DFT results

delta-MoN (P6₃mc, no. 186) by DFT (PBEsol) → volume per atom 10 Å3/atom; vs measured: volume = 10.01 Å³/atom (diffraction)